- Co₄HfV (F4̄3m, No. 216): DFT (PBEsol) lattice constant a 6.613 Å
- MgPSe₃, Bi_{Se} center in a sheet, 1-in-24 replacement: hybrid DFT (HSE06) lattice constant a 6.442 Å, out-of-plane distance between the outermost atoms 4.042 Å, mean dopant–nearest-neighbour distance 2.584 Å, relative change in area per atom 0.603 %
- As₃S₂ (C2/m, No. 12): rev-vdW-DF2 lattice constant a 6.368 Å, b-axis length 3.670 Å, length of lattice vector c 9.107 Å, mass per unit volume 4.728 g/cm3, average nearest-neighbour interatomic distance 2.544 Å, mean bond length at the S site for 3-fold coordination 2.582 Å
- KO₄Ru (I4₁/a, No. 88): DFT (r2SCAN) lattice constant a 5.636 Å, length of lattice vector c 12.65 Å, mass per unit volume 3.373 g/cm3, average nearest-neighbour interatomic distance 1.902 Å, smallest interatomic separation 1.725 Å [experimental value: a = 5.605, c = 12.76 Å (3.5 K, neutron powder diffraction), density = 3.32 g/cm³]
- Ga₇PdY₂ (C222, No. 21): DFT (r2SCAN) lattice constant a 5.900 Å, b-axis length 5.906 Å, length of lattice vector c 10.66 Å
- MnO₆PbTe (P312, No. 149), F_{O} center, 2.78% F substitution: hybrid DFT (HSE06) (remark: not the ground state) lattice constant a 5.107 Å, length of lattice vector c 5.470 Å, average distance from the impurity site to the 2 nearest atoms 2.163 Å, volumetric strain based on volume per atom 0.918 %
- TiAgIn (C2/m): DFT (r2SCAN) lattice constant a 15.24 Å, b-axis length 2.979 Å, length of lattice vector c 5.218 Å, mass per unit volume 7.987 g/cm3, average nearest-neighbour interatomic distance 2.847 Å, cell angle beta (conventional cell) 108.2 deg
- gamma-InSe (R3m, No. 160), Be_{In} center (site 1 of 2), 1-in-14 replacement: rVV10 lattice constant a 4.083 Å, length of lattice vector c 24.73 Å, average distance from the impurity site to the 4 nearest atoms 2.345 Å, volumetric strain based on volume per atom -3.303 %
- Al₂Pd₅U (I4/mmm, No. 139), Sn_{Al} center, 25% Sn substitution: DFT (PBEsol) lattice constant a 4.161 Å, length of lattice vector c 14.86 Å, average distance from the impurity site to the 12 nearest atoms 2.784 Å, volumetric strain based on volume per atom 2.929 %
- kagome-staircase Ni₃O₈V₂, Ir_{V} center, 1-in-4 replacement: hybrid DFT (HSE06) lattice constant a 5.952 Å, b-axis length 11.43 Å, length of lattice vector c 8.245 Å, average distance from the impurity site to the 4 nearest atoms 1.854 Å, volumetric strain based on volume per atom 0.880 %
- Ga₄V₂Zr (I4/mmm, No. 139), Sc_{Zr} center, 1-in-4 replacement: DFT (r2SCAN) lattice constant a 6.437 Å, length of lattice vector c 5.156 Å, average distance from the impurity site to the 4 nearest atoms 2.739 Å, volumetric strain based on volume per atom 0.068 %
- BaO₆V₂ (C2/m, No. 12), F_{O} center (site 2 of 3), 1-in-36 replacement: DFT (PBEsol) lattice constant a 11.77 Å, b-axis length 3.782 Å, length of lattice vector c 7.396 Å, average distance from the impurity site to the 3 nearest atoms 2.084 Å, volumetric strain based on volume per atom 0.637 %
- Cl₃MnTl (Pnma, No. 62): hybrid DFT (HSE06) lattice constant a 9.149 Å, b-axis length 3.865 Å, length of lattice vector c 14.90 Å, mass per unit volume 4.611 g/cm3, average nearest-neighbour interatomic distance 2.650 Å, smallest interatomic separation 2.449 Å [experimental value: Cl3MnTl (phase not stated): density = 4.74 g/cm³ (297 K, immersion in n-dodecane)]
- SiTi (Cmmm, No. 65): DFT (r2SCAN) lattice constant a 3.655 Å, b-axis length 4.134 Å, length of lattice vector c 3.805 Å, mass per unit volume 4.388 g/cm3, average nearest-neighbour interatomic distance 2.638 Å, smallest interatomic separation 2.638 Å [experimental value: SiTi (Pnma): density = 4.21 g/cm³ (X-ray)]
- LaP₂Rh₂ (Cmme, No. 67), Hf_{La} center, 1-in-6 replacement: DFT (r2SCAN) lattice constant a 5.913 Å, b-axis length 5.904 Å, length of lattice vector c 9.515 Å, average distance from the impurity site to the 17 nearest atoms 3.129 Å, volumetric strain based on volume per atom -2.064 %
- CoGeHf (P6̄2c, No. 190), Ni_{Co} center (next to 6 Ge and 3 Hf), 1-in-12 replacement: DFT (PBEsol) lattice constant a 6.632 Å, length of lattice vector c 6.940 Å, average distance from the impurity site to the 9 nearest atoms 2.540 Å, volumetric strain based on volume per atom 0.203 %
- wolframite-type O₄ScTa (P2/c, No. 13), C_{O} center (next to 2 Sc and 1 Ta), 1-in-16 replacement: DFT (PBEsol) lattice constant a 4.838 Å, b-axis length 5.728 Å, length of lattice vector c 5.099 Å, average distance from the impurity site to the 3 nearest atoms 2.180 Å, volumetric strain based on volume per atom 1.970 %
- GaIr₃Y₂ (R3̄m, No. 166), Ge_{Ga} center, 1-in-4 replacement: DFT (r2SCAN) lattice constant a 5.545 Å, length of lattice vector c 12.05 Å, average distance from the impurity site to the 6 nearest atoms 2.557 Å, volumetric strain based on volume per atom -0.088 %
- monazite-type CaO₄S (P2₁/c, No. 14): hybrid DFT (HSE06) lattice constant a 6.386 Å, b-axis length 6.929 Å, length of lattice vector c 8.119 Å
- Cu3Au-type InPt₃, Ir_{Pt} center, 1-in-24 replacement: DFT (r2SCAN) lattice constant a 4.012 Å, average distance from the impurity site to the 12 nearest atoms 2.823 Å, volumetric strain based on volume per atom -0.193 %
- AgCu7, (100) film, about 7 Å thick: DFT (PBEsol) lattice constant a 3.654 Å, b-axis length 14.39 Å, average nearest-neighbour interatomic distance 2.485 Å, out-of-plane distance between the outermost atoms 5.878 Å
- Nb₄Ta₃ (I4/mmm, No. 139), W_{Ta} center (site 1 of 2), 1-in-15 replacement: DFT (r2SCAN) lattice constant a 3.300 Å, length of lattice vector c 23.09 Å, average distance from the impurity site to the 8 nearest atoms 2.815 Å, volumetric strain based on volume per atom -0.411 %
- As₅Ga₄In₄P₃ (P3m1, No. 156), Si_{Ga} center (site 3 of 4), 1-in-12 replacement: DFT (r2SCAN) lattice constant a 4.102 Å, length of lattice vector c 27.04 Å, average distance from the impurity site to the 4 nearest atoms 2.409 Å, volumetric strain based on volume per atom 0.180 %
- K2TeBr6 (P21/c): hybrid DFT (HSE06) lattice constant a 7.599 Å, b-axis length 8.135 Å, length of lattice vector c 13.02 Å [experimental value: a = 7.491, b = 7.549, c = 13.027 Å (on the paper's own axes)]